| Formula | Space group | Case | Theory | Volume [Å³ per atom] | measured |
|---|---|---|---|---|---|
| Mg₂SSe | No. 115 | +1% biaxial strain in the (001) plane | PBE | 25.7 | - |
| PbRuP₂ | No. 160 | at 6 GPa | PBEsol | 20.5 | - |
| NbVO₅ | No. 8 | -1.6% biaxial strain in the (001) plane | PET-OMat-S (machine-learned potential) | 13.7 | - |
| TaSi2 | Cmcm | - | SevenNet-0 (machine-learned potential) | 15.0 | TaSi2 (P6422): volume 14.47 Å³/atom (diffraction) |